{"formula": "orthorhombic Co₃Eu₂RuSi₄", "sg": "No. 21", "xc": "r²SCAN", "net magnetization [μB per atom]": 1.37}
{"formula": "orthorhombic Cu₃Ni₂", "sg": "No. 71", "case": "+1% (100) biaxial strain", "xc": "r²SCAN", "net magnetization [μB per atom]": 0.18}
{"formula": "rhombohedral Al₂Ba₂MnO₆", "sg": "No. 166", "xc": "LDA", "net magnetization [μB per atom]": 0.45}
{"formula": "NbCo2Fe", "sg": "P4/mmm", "xc": "WC", "remark": "not the ground state", "net magnetization [μB per atom]": 1.26}
{"formula": "monoclinic Hf₂S₅SeV", "sg": "No. 8", "case": "at 2 GPa", "xc": "TM", "net magnetization [μB per atom]": 0.12}
{"formula": "tetragonal Al₃Co₄Si", "sg": "No. 123", "xc": "r²SCAN", "net magnetization [μB per atom]": 0.20}
{"formula": "rhombohedral nickel titanate (NiTiO₃)", "sg": "No. 155", "case": "-3% (0001) biaxial strain", "observed": "unstrained NiTiO3 (R-3): saturation moment per atom 0.446 μB (in a saturating field, 1.5 K, pulsed-field magnetisation)", "xc": "r²SCAN", "remark": "not the ground state", "net magnetization [μB per atom]": 0.40}
{"formula": "hexagonal FeGa₅Y₃", "sg": "No. 189", "xc": "r²SCAN", "net magnetization [μB per atom]": 0.23}
{"formula": "UAl3", "sg": "Pm-3m", "xc": "PBEsol+SOC", "remark": "not the ground state", "net magnetization [μB per atom]": 0.44}
{"formula": "tetragonal copper molybdate (CuMoO₄)", "sg": "No. 125", "xc": "LDA", "net magnetization [μB per atom]": 0.00}
{"formula": "CuCo5", "sg": "Cmmm", "case": "+2.25% biaxial strain in the (100) plane, other dimensions held", "xc": "HSE", "net magnetization [μB per atom]": 1.62}
{"formula": "RuPt6Ni", "sg": "P4/mmm", "xc": "optB88-vdW", "net magnetization [μB per atom]": 0.08}
{"formula": "hexagonal Ir₆MnMo", "sg": "No. 187", "case": "ferromagnetic alignment", "xc": "rev-vdW-DF2", "net magnetization [μB per atom]": 0.30}
{"formula": "MnFeGe", "sg": "P63/mmc", "xc": "GGA-PBEsol", "net magnetization [μB per atom]": 0.89}
{"formula": "tetragonal CoPt₂Sc₃", "sg": "No. 123", "case": "+1.5% (001) biaxial strain", "xc": "OFR2", "remark": "doubtful", "net magnetization [μB per atom]": 0.14}
{"formula": "Fe4Sb5O13", "sg": "P-1", "case": "on the lattice of Fe4As5O13", "xc": "GGA-PBEsol", "net magnetization [μB per atom]": 0.86}
{"formula": "NaCrSe2", "sg": "P-3m1", "case": "at 4.5 GPa", "observed": "NaCrSe2 (R-3m) at ambient pressure: saturation moment per atom 0.75 μB (single crystal, in a saturating field, 2 K, SQUID magnetometry)", "xc": "WC", "net magnetization [μB per atom]": 0.75}
{"formula": "monoclinic PtS₄V", "sg": "No. 8", "case": "ferromagnetic alignment", "xc": "HSE06+D3(BJ)", "net magnetization [μB per atom]": 0.17}
{"formula": "cubic Laves phase Mn₂U", "xc": "r²SCAN", "remark": "doubtful", "net magnetization [μB per atom]": 0.96}
{"formula": "tetragonal Fe₅MnTl₄", "sg": "No. 123", "case": "cell parameters taken from MnFe₅Al₄", "xc": "GGA-PBEsol", "net magnetization [μB per atom]": 0.60}
{"formula": "trigonal S₆Se₂VW₃", "sg": "No. 156", "case": "at 1 GPa", "xc": "r²SCAN+D3(BJ)", "net magnetization [μB per atom]": 0.08}
{"formula": "cubic FeIr₃", "sg": "No. 221", "case": "+0.75% (111) biaxial strain", "xc": "GGA-PBEsol", "net magnetization [μB per atom]": 0.00}
{"formula": "tetragonal Br₂Cl₂CrRb₂", "sg": "No. 139", "case": "antiferromagnetic order between adjacent (001) planes", "xc": "MVS", "net magnetization [μB per atom]": 0.00}
{"formula": "monoclinic CoFe₃Mn₂", "sg": "No. 12", "case": "-0.8% (001) biaxial strain", "xc": "r²SCAN", "net magnetization [μB per atom]": 2.35}